Benchmark for Na2Ca(SO4)2 (C2/c)

Density: calculated: r²SCAN 2.82 g/cm³; r²SCAN0 2.85 g/cm³ | experiment: 2.8 g/cm³ (glauberite); 2.85 g/cm³ (glauberite); 2.81 g/cm³ (glauberite, specific gravity); 2.78 g/cm³ (glauberite, calculated from unit cell, X-ray)
Volume: calculated: r²SCAN0 12.45 Å³/atom; r²SCAN 12.62 Å³/atom | experiment: 12.78 Å³/atom (diffraction); 12.88 Å³/atom (diffraction)